Simulation summary

Experiment gives La3Te4 (I-43d) a Debye temperature of 205 K (calorimetric, low-temperature heat capacity). When La3Te4 [I-43d] is calculated with r²SCAN+rVV10, from the elastic constants, the longitudinal elastic wave velocity of the polycrystalline aggregate is 3.64 km/s, the polycrystalline transverse sound velocity is 1.92 km/s and the elastic Debye temperature is 200 K.

When HgTi₃O [#221] is calculated with DFT-r2SCAN, the formation energy is -1.24 eV per atom.

We ran DFT-r2SCAN on CaGa₂S₄ (calcium thiogallate) [#82] and found that its formation energy is -1.27 eV per atom.

We ran DFT-HSE06 on tetragonal BaC2 [I4/mmm] and found that its magnetization M is 0.00 μ_B/atom.

When DyLiO₂ [#14] is calculated with DFT-r2SCAN, the D_calc is 6.47 g/cm3 and the energy above the convex hull of competing phases is 13 meV per atom.

We ran DFT-r2SCAN on RbGeCl₃ (rubidium germanium chloride) [#33] and found that its magnetization M is 0.00 μ_B/atom.

We ran DFT-r2SCAN on Ti₂AsN [#194] and found that its D_calc is 5.98 g/cm3, its cohesive energy E_c is 5.69 eV per atom and its electronic density of states at the Fermi level N(E_F) is 0.306 per eV per atom.

We ran rev-vdW-DF2 on thallium cadmium fluoride fluoroperovskite [#221] and found that its mean atomic volume is 17.5 Å³ per atom.

We ran DFT-HSE06 on Sr2PbO4-type cadmium stannate and found that its formation energy is -1.35 eV per atom.

We ran r²SCAN+rVV10 on ZnCuRbI₆ [#3] and found that its calculated Kane energy at the minimum direct band gap is 2.62 eV.

We ran r²SCAN+rVV10 on CdBa₂O₂F₂ [#139] and found that its mean atomic volume is 18.3 Å³ per atom.

When TiSrBaO₄ [#107] is calculated with DFT-r2SCAN, the magnetization M is 0.00 μ_B/atom.

When Cd₅Mg₄Ca₂ [#72] is calculated with DFT-PBEsol, the magnetization M is 0.00 μ_B/atom.

When LiSnBi [F-43m] (wavelength: 250, thickness: 10) is calculated with r²SCAN, for the best-conducting or the mean polarisation, the lowest plasmon energy ħω_p (highest-conductivity or averaged polarization) is 4.66 eV.

We ran DFT-r2SCAN on NiMo₅Ge₂ [#140] and found that its mean atomic volume is 14.5 Å³ per atom.

We ran DFT-r2SCAN on cubic perovskite potassium bismuthate and found that its charge-current spin polarization P_j (majority spin positive) is 0.0 %, its min. plasma freq. over all directions is 2.52 eV, its maximum directional plasma frequency ω_p,max is 2.52 eV, its ρλ figure of merit is 34.7 10⁻¹⁶ Ω m², its resistivity × electron MFP, best axis is 34.7 10⁻¹⁶ Ω m² and its highest ρλ among the transport axes is 34.7 10⁻¹⁶ Ω m².

We ran r²SCAN+rVV10, for the best-conducting or the mean polarisation on ZnHg₂Ba₂ [#71] and found that its lowest plasmon energy ħω_p (highest-conductivity or averaged polarization) is 6.85 eV.

When Sc₂AsCl₂ [#164] is calculated with r²SCAN+rVV10, from the optical spectrum, the intraband plasma frequency is 3.28 eV.

We ran r²SCAN, for the best-conducting or the mean polarisation on SrIr2As2 [I4/mmm] (wavelength: 633, thickness: 10) (remark: above a zero of ε1 at 2.20 eV that is too damped to count) and found that its lowest plasmon energy ħω_p (highest-conductivity or averaged polarization) is 8.17 eV.

When Rh₅Ti₃ [#11] is calculated with DFT-r2SCAN, the D_calc is 9.50 g/cm3, the energy above the convex hull of competing phases is 12 meV per atom, the cohesive energy E_c is 5.98 eV per atom and the electronic density of states at the Fermi level N(E_F) is 0.52 per eV per atom.

When NaCuO [Cmcm] is calculated with DFT-HSE06, the formation energy is -0.98 eV per atom.

We ran r²SCAN+rVV10 on CaSrNF [#160] (remark: without LO-TO splitting) and found that its highest-frequency Γ mode without LO–TO splitting is 462 cm^-1.

When Hg₃PoF₆ [#148] is calculated with DFT-HSE06, the calculated smallest direct gap is 2.90 eV.

We ran DFT-r2SCAN on Laves phase Ni₃Ti₂Si and found that its D_calc is 6.71 g/cm3, its energy above the convex hull of competing phases is 19 meV per atom, its cohesive energy E_c is 5.30 eV per atom and its electronic density of states at the Fermi level N(E_F) is 0.86 per eV per atom.